{"compound": "CsCl-type YCu", "method": "DFT-LDA", "density of states within about 0.4 eV of the Fermi level [states/eV per atom]": 0.701}
{"compound": "PdNiP", "space_group": "No. 189", "system": "on the lattice of FeNiP", "method": "PBEsol+DMFT", "largest lasting moment of a d shell in the paramagnet [μB]": 0.054, "largest instantaneous moment of a d shell [μB]": 0.967, "mass enhancement of the quasiparticles": 1.114}
{"compound": "MgZn3Se2Te2", "space_group": "No. 156", "system": "-1.2% biaxial strain in the (0001) plane", "method": "HSE06 hybrid DFT", "remark": "without LO-TO splitting", "highest zone-center phonon frequency [cm⁻¹]": 309}
{"compound": "Hg4STe3", "space_group": "P3m1", "method": "r²SCAN0", "remark": "doubtful: the k-mesh, or the interpolation on it, may be too coarse", "calculated smallest direct gap [eV]": 0.396}
{"compound": "hexagonal Mn3Ge", "system": "-2.25% uniaxial strain along [0001]", "method": "MACE-MPA-0 (machine-learned potential)", "volume [Å³ per atom]": 11.7}
{"compound": "Sr2ZnO2I2", "space_group": "No. 12", "method": "r²SCAN+D3(BJ)-ATM", "lowest optical phonon at the zone centre (negative if imaginary) [cm⁻¹]": 55.53, "mean electronic relative permittivity": 4.016, "long-wavelength refractive index (mean over directions)": 2.004}
{"compound": "SrCaPd2Si2", "space_group": "No. 99", "method": "HSE12s+SOC", "calculated band gap [eV]": 0.00}
{"compound": "Zn2PN3", "space_group": "Cmc21", "system": "+2% uniaxial strain along [100]", "method": "HSE06 hybrid DFT", "calculated band gap [eV]": 4.12, "experimental value": "unstrained Zn2PN3 (Cmc21): band gap = 4.2 eV (powder, N K-edge X-ray emission and absorption spectroscopy)"}
{"compound": "TiWPtAl3", "space_group": "No. 38", "method": "SevenNet-0 (machine-learned potential)", "shear modulus (Hill average) [GPa]": 26.02, "Young's modulus (Hill average) [GPa]": 73.91, "Poisson's ratio (Hill average)": 0.420, "longitudinal speed of sound in a polycrystal [km/s]": 4.537, "transverse speed of sound in a polycrystal [km/s]": 1.684, "elastic Debye temperature [K]": 229.2}
{"compound": "W2MoB2", "space_group": "No. 127", "method": "SevenNet-0 (machine-learned potential)", "formation energy [eV per atom]": -0.43}
{"compound": "Sr2BiSbO6", "space_group": "No. 148", "system": "at 8 GPa", "method": "HSE06 hybrid DFT", "calculated band gap [eV]": 3.52}
{"compound": "Ir2P2TeS", "space_group": "No. 4", "method": "DFT-LDA", "mean electron effective mass [electron masses]": 0.56}